rhombohedral lanthanum gallium oxide, [0001] axis strained uniaxially by -0.75%
functional: PET-OMat-S (machine-learned potential)
elastic strain energy: 0.480 meV per atom
σ_uniaxial (tensile > 0): -1.725 GPa

NaZn2 (P6/mmm)
functional: PW91
N(E) within ~0.2 eV of EF: 0.348 states/eV per atom

SnGeSSe3 (P3m1), [1-100] axis strained uniaxially by -1%
functional: r2SCAN+D3(BJ)
a-axis length: 3.644 Å
c-axis lattice parameter: 12.27 Å
mass per unit volume: 5.384 g/cc
mean nearest-neighbor separation: 2.577 Å
minimum distance from Sn to its nearest neighbors: 2.564 Å
maximum first-shell bond length around tin: 2.666 Å

CdMg6Se2Te5 (R3m)
functional: LDA
heat of formation: -0.8 eV/atom

SrFePt (Imma)
functional: PBE
volume per atom: 20 A^3/atom

TiSi (titanium monosilicide) (Cmmm)
functional: LDA
remark: without LO-TO splitting
ω_max(Γ): 370 cm^-1

Cs2IBr (Fm-3m), (001) biaxial strain, ε = -1.6%
functional: SevenNet-0 (machine-learned potential)
volume per atom: 46 A^3/atom

HfNbS4, two-dimensional (2D) nanosheet, εxx = +2.4%, other strain components zero, x ∥ shortest lattice vector
functional: PBE
N(E) within ~0.2 eV of EF: 0.407 states/eV per atom

CdZn3S2Se2 (R3m)
functional: PBEsol
bulk modulus B: 66 GPa

LaEuP2O8 (I-4m2), -1% biaxial strain in the (110) plane
functional: PBEsol
a-axis length: 7.138 Å
c-axis lattice parameter: 6.153 Å
mass per unit volume: 5.095 g/cc
mean nearest-neighbor separation: 1.694 Å
minimum distance from O to its nearest neighbors: 1.548 Å
maximum first-shell bond length around oxygen: 1.552 Å

Mn3Co5 (Im-3m)
functional: PBEsol
spin polarisation near the Fermi level: 3.32 %
maximum site-projected spin moment: 2.718 Bohr magnetons

WMoO4 (Cm), 1 GPa
functional: HSE06@PBE
theoretical E_gap: 1.6 eV

La2I3Br3 (P-6), (11-20) biaxial strain, ε = -2%
functional: PBEsol
volume per atom: 33 A^3/atom

SnSi2 (I4/mmm)
functional: LDA
remark: doubtful: it includes the strain energy of another functional's geometry
E − E(Imm2): 207.4 meV per atom

Sr2ZrSnO6 (I4/m)
functional: PBEsol
effective mass of electrons: 0.52 m_e

ZrPtS2Se2 (P2/m)
functional: PBE+D3(BJ)
mass per unit volume: 6.609 g/cc
mean nearest-neighbor separation: 2.496 Å
a-axis length: 5.888 Å
b-axis lattice constant: 3.684 Å
c-axis lattice parameter: 5.924 Å
angle between the a and c axes of the conventional cell: 96.36 °

calcite-type manganous carbonate, collinear AFM, moments changing sign from one (0001) plane to the next
functional: PBE+U
magnetic moment: 0.0 μ_B/atom

Cd2Zn2S3Se (P3m1)
functional: PBEsol
a-axis length: 3.983 Å
c-axis lattice parameter: 26.38 Å
mass per unit volume: 4.864 g/cc
mean nearest-neighbor separation: 2.400 Å
minimum distance from S to its nearest neighbors: 2.305 Å
maximum first-shell bond length around sulfur: 2.503 Å

InGaPAs (Pmm2)
functional: LDA
bulk modulus B: 72 GPa

rock-salt indium(II) telluride, (001) biaxial strain, ε = +0.5%
functional: LDA
N(E) within ~0.2 eV of EF: 0.429 states/eV per atom
elastic strain energy: 0.302 meV per atom
⟨σ∥⟩ (tension positive): 0.537 GPa

Sb4S3Se3 (P21/m), (001) biaxial strain, ε = +0.5%
functional: LDA
theoretical direct gap Eg,dir: 0.818 eV
observed: Sb4S3Se3 (alloy, Pnma): band gap = 1.33 eV (nanostructure, optical absorption)

Sc2SSe2, two-dimensional (2D) nanosheet
functional: PBE
EA: 5.0 eV

Ge8SSe4Te3 (Pm), [010] axis strained uniaxially by +1.5%
functional: HSE06@PBE
theoretical E_gap: 0.9 eV

ScInAl2O6 (R3)
functional: MACE-MPA-0 (machine-learned potential)
bulk modulus B: 170 GPa

PtReTe4 (P2/m)
functional: r2SCAN
magnetic moment: 0.2 μ_B/atom

Y6ScGaN8 (C2/m), [001] axis strained uniaxially by -0.5%
functional: PBE
volume per atom: 14 A^3/atom

HfTaN2 (P-6m2)
functional: PET-OMAD-S (machine-learned potential)
min. optical phonon freq. at Γ (imag. as negative): 112.3 cm^-1

Cs2PtI6 (Fm-3m)
functional: r2SCAN
remark: without LO-TO splitting
ω_max(Γ): 174 cm^-1
observed: highest zone-centre phonon = 180 cm⁻¹ (powder, far-infrared ATR-FTIR)

In2AlP2Sb (Imm2), (100) biaxial strain, ε = -0.75%
functional: PET-OMAD-S (machine-learned potential)
min. optical phonon freq. at Γ (imag. as negative): 52.43 cm^-1

Na3BS3 (sodium orthothioborate) (C2/c), +1.5% shear, axes [001] and [010]
functional: PBEsol
mean nearest-neighbor separation: 2.243 Å
minimum distance from S to its nearest neighbors: 1.831 Å
maximum first-shell bond length around sulfur: 1.854 Å

TlGaBi2 (P3m1)
functional: PET-OMat-S (machine-learned potential)
bulk modulus B: 30 GPa

RbSn2AsBr2 (P-6m2)
functional: r2SCAN
min. optical phonon freq. at Γ (imag. as negative): 38.87 cm^-1